First-principles data

formula  space group  functional  remark  result  expt.
Pt2Er  Fd-3m  RPBE  -  a-axis lattice constant 7.712 Å  a = 7.575 Å (diffraction)
alpha-phosphorus sesquisulfide  -  PBE  it relaxed far from the starting structure  a-axis lattice constant 11.366 Å; b lattice parameter 10.285 Å; lattice constant c 16.640 Å  a = 10.456, b = 9.548, c = 13.625 Å (diffraction, on the paper's own axes)
Cu2La  P6/mmm  HSEsol  -  a-axis lattice constant 4.309 Å; lattice constant c 3.799 Å  a = 4.346, c = 3.807 Å (diffraction)
hexagonal lanthanum bromide  -  revPBE  -  a-axis lattice constant 8.479 Å; lattice constant c 4.429 Å  a = 7.965, c = 4.512 Å
Ce15B8N25  R-3c  HSE06  -  a-axis lattice constant 14.204 Å; lattice constant c 20.969 Å  a = 14.5, c = 21.155 Å (diffraction)
VAg2I3O11  Pbca  PBE+U  -  a-axis lattice constant 7.188 Å; b lattice parameter 35.715 Å; lattice constant c 8.135 Å  -
paramelaconite (Cu4O3)  -  revPBE  -  a-axis lattice constant 5.989 Å; lattice constant c 9.912 Å  a = 5.837, c = 9.932 Å
IrSi3  P63mc  r2SCANh  -  a-axis lattice constant 4.716 Å; lattice constant c 6.385 Å  a = 4.354, c = 6.628 Å (hexagonal)
cerium tetraboride  P4/mbm  BEEF-vdW  -  a-axis lattice constant 7.192 Å; lattice constant c 4.093 Å  a = 7.208, c = 4.092 Å (UB4 type)
CsMnBr3  P63/mmc  BEEF-vdW  -  a-axis lattice constant 7.925 Å; lattice constant c 6.619 Å  a = 7.618 Å (CsNiCl3 type)
zinc-blende aluminum arsenide  F-43m  r2SCAN0  -  a-axis lattice constant 5.657 Å  a = 5.66 Å (zincblende, 291 K)
potassium magnesium carbonate  R-3m  revPBE+D3  -  a-axis lattice constant 5.201 Å; lattice constant c 17.401 Å  a = 5.154, c = 17.288 Å (single crystal, synchrotron single-crystal XRD)
sodium tungstate  Fd-3m  AM05  -  a-axis lattice constant 9.194 Å  a = 9.13 Å (spinel, 298 K)
cobalt bromide  P-3m1  B3LYP  it relaxed far from the starting structure  a-axis lattice constant 3.846 Å; lattice constant c 9.086 Å  a = 3.69 Å
cubic boron phosphide  -  r2SCAN  -  a-axis lattice constant 4.537 Å  a = 4.534 Å (zinc blende, single crystal, X-ray diffraction)
silver orthoperiodate  R-3c  BEEF-vdW  -  a-axis lattice constant 6.059 Å; lattice constant c 33.130 Å  a = 5.937, c = 32.147 Å (diffraction)